{"compound": "monoclinic NiCoSe4", "space_group": "P2_1/c, no. 14", "method": "DFT (PBEsol)", "K_0 [GPa]": 119}
{"compound": "antifluorite Mg2Si", "measured": "volume = 21.22 Å³/atom (diffraction)", "method": "r2SCAN+rVV10", "volume [Å3/atom]": 21.1}